Simulation summary

1. As4GaNSb4 (space group I-4): r²SCAN (remark: without LO-TO splitting) highest Γ-point phonon frequency 383 cm-1
2. MoN4Ta2W (space group Pmm2): MACE-MPA-0 (machine-learned potential) polycrystalline shear modulus in the Voigt-Reuss-Hill approximation 160.7 GPa, Young's modulus E in the Hill approximation 428.7 GPa, Poisson's ratio (Hill) 0.334, longitudinal wave velocity of the polycrystalline aggregate 6.797 km s⁻¹, v_t (polycrystal) 3.394 km s⁻¹, Debye temperature from elastic constants 519.7 K
3. Ti2PtAl3 (space group Cmmm): vdW-DF3-opt1 volume per atom 15.2 A^3/atom
4. LaO8ScTa2 (space group C2), -1% biaxial strain in the (100) plane: PBEsol total energy per atom referenced to zero strain 2.361 meV per atom, average in-plane normal stress (+ tensile, − compressive) -3.148 GPa
5. AlAsGa2InSb3 (space group Amm2): SCAN (remark: doubtful: it includes the strain energy of another functional's geometry) formation enthalpy -0.21 eV atom⁻¹
6. Cu2LaPt3 (space group Cmmm): HSEsol N(E) within ~0.2 eV of E_F 0.311 states/eV per atom
7. BN (space group F-43m): mBEEF volume per atom 5.9 A^3/atom; vs experiment: volume 5.91 Å³/atom (diffraction)
8. Al3InP3Sb (space group Pmm2): PBEsol (remark: doubtful) average high-frequency dielectric constant 10.01, polarization-averaged long-wavelength refractive index 3.163
9. CdSnSe2 (space group P4/mmm): vdW-DF2 calculated electronic band gap 0.00 eV
10. Au5Mn (space group P-62m), at 6 GPa: MACE-MPA-0 (machine-learned potential) (remark: without LO-TO splitting) highest Γ-point phonon frequency 163 cm-1
11. PdZn5 (space group P-62m): PBEsol (remark: without LO-TO splitting) highest Γ-point phonon frequency 228 cm-1
12. WSi2C3 (space group Imm2), +0.75% uniaxial strain along [001]: BEEF-vdW calculated electronic band gap 0.00 eV